First-principles data

compound, space group, case, theory, average volume per atom [Å3/atom], experimental value
monoclinic Sc2InAl3N6, "Cm, monoclinic", -1.5% biaxial strain in the (001) plane, PET-OMat-S (machine-learned potential), 10.2, -
tetragonal CdZn2Sb2, "P-42m, tetragonal", -, DFT (PBEsol), 26.1, -
tetragonal LaFe2P2, "I4/mmm, tetragonal", -, DFT (PBEsol), 15.3, -
cubic NbNiSi, "F-43m, cubic", at 6 GPa, revPBE, 14.9, -
rhombohedral Hf2ZrNbO8, "R3m, rhombohedral", -, DFT (PBEsol), 10.5, -
hexagonal TaV4WC6, "P-6, hexagonal", +1.6% biaxial strain in the (0001) plane, PET-OMat-S (machine-learned potential), 10.1, -
rhombohedral Sb2Se3, R-3m, -, MACE-MPA-0+D3(BJ) (machine-learned potential), 26.1, Sb2Se3 (Pnma): volume = 27.09 Å³/atom (diffraction)
monoclinic ZnCdIn4Se8, "C2, monoclinic", -0.5% uniaxial strain along [001], r2SCAN meta-GGA, 28.3, -
rhombohedral AgYS2, "R-3m, rhombohedral", -, DFT (PBEsol), 20.3, -
NbCu2, P6422, at 4.5 GPa, DFT (PBE), 14.0, -
orthorhombic ordered Mg0.4Zn0.6O, "Imm2, orthorhombic", -1.5% biaxial strain in the (001) plane, DFT-LDA, 11.4, -
tetragonal Sn2PbSi, "P-4m2, tetragonal", -, DFT-LDA, 30.9, -
cubic Hf3N4, "I-43d, cubic", -2% biaxial strain in the (111) plane, DFT (PBE), 10.5, unstrained Hf3N4 (I-43d): volume = 10.75 Å³/atom (diffraction)
orthorhombic Sc7BN8, "Cmmm, orthorhombic", -, DFT-LDA, 10.4, -
tetragonal KCuF2, "P4/mmm, tetragonal", -, SevenNet-l3i5 (machine-learned potential), 15.9, -
L12 ScPt3, Pm-3m, -, DFT (PBEsol), 15.5, volume = 15.50 Å³/atom (diffraction)